With r2SCAN+rVV10, we obtain for cadmoselite (cadmium selenide) a volume of 28.4 Å^3/atom. Experimentally, it has a volume of 28.05 Å³/atom (diffraction).
With HSE06, we obtain for PbZn2Si6As8 in P4_332, cubic a computed band gap of 1.07 eV.
Calculations on Bi2Sr5Te2 in R3, rhombohedral with r2SCAN+rVV10 yield a ΔHf of -1.49 eV/atom.
Calculations on Ag20Bi3TcOF31 in Cm with r2SCAN (remark: the magnetic order is undecided) yield a highest magnetic moment on any atom of 1.57 Bohr magnetons, a Js of 0.04 T and a magnetic energy difference ΔE = E_other − EFM (lowest-energy other order) of 0.0 meV per magnetic atom.
Calculations on a PdAsP(100) slab in P2_13, cubic with r2SCAN yield an adsorption energy of NH3 calculated with the r²SCAN functional of -0.77 eV.
With r2SCAN+rVV10, we obtain for Sr8Bi3SbTe2 in Pm a computed band gap of 0.50 eV.
With r2SCAN, we obtain for a CoTa(01-15) slab in R-3m, rhombohedral a specific surface energy of 3.00 J/m2.
With PBEsol, we obtain for a SnHf3(10-10) slab in P6_3/mmc, hexagonal a specific surface energy of 1.63 J/m2.